DFT results

Q: What does DFT-r2SCAN give for rock-salt MgSe [Fm-3m, No. 225]?
A: The computed E_gap is 2.4 eV.
In the lab, MgSe (zinc blende, F-43m) shows a band gap of 4.05 eV (300 K).

Task: estimate the DFT-HSE06 result for CdZnSe2 [P-4m2].
Answer: computed E_gap 1.5 eV
Experiment gives CdZnSe2 (alloy, F-43m) a band gap of 2.1 eV (experimental value quoted from Adachi's 2009 compilation).

Q: What does DFT-HSE06 give for ScAlN2 [P4/nmm]?
A: The computed E_gap is 1.3 eV.

Q: What does HSE06@PBE give for antifluorite Li2Se (under 3 GPa pressure)?
A: The computed E_gap is 3.7 eV.

Q: What does DFT-PBEsol give for Ge3Si [P-4m2, No. 115] (+3% equibiaxial strain in (001))?
A: The computed E_gap is 0.0 eV.

Task: estimate the PBE+D2 result for InAlN2 [R3m].
Answer: computed E_gap 0.6 eV
As measured, Al0.5In0.5N (alloy, wurtzite, P63mc) has an optical gap of 2.56 eV (film, sputtered on sapphire, degenerate n-type 10^20-10^21 cm-3, Burstein-Moss shifted).

Q: What does DFT-PBEsol give for AlHfCN [R3m, No. 160]?
A: The computed E_gap is 0.0 eV.

Q: What does DFT-PBEsol give for half-Heusler YNiSb (under 2 GPa pressure)?
A: The computed E_gap is 0.3 eV.

Task: estimate the DFT-HSE06 result for BeZnS2 [P3m1].
Answer: computed E_gap 4.2 eV

Q: What does LAK give for Pb2SnSSe2 [I4mm, No. 107]?
A: The computed E_gap is 0.4 eV.

Task: estimate the DFT-r2SCAN result for CaC2-I [I4/mmm, No. 139] (under 20 GPa pressure).
Answer: computed E_gap 0.7 eV

Task: estimate the revPBE result for TiNbCu2 [Pmmm, No. 47] (using the TiMoCu2 cell parameters).
Answer: computed E_gap 0.0 eV

Q: What does DFT-PBEsol give for VO [Pm-3m]?
A: The computed E_gap is 0.0 eV.

Task: estimate the DFT (LDA) result for W2RhAl5 [P4/mmm, No. 123].
Answer: computed E_gap 0.0 eV

Q: What does r2SCANh give for rock-salt CdS [Fm-3m]?
A: The computed E_gap is 1.3 eV.
As measured, CdS (hexagonal) has a band gap of 2.5 eV (direct, bulk).

Q: What does DFT (LDA) give for Ca2PI [R-3m]?
A: The computed E_gap is 1.5 eV.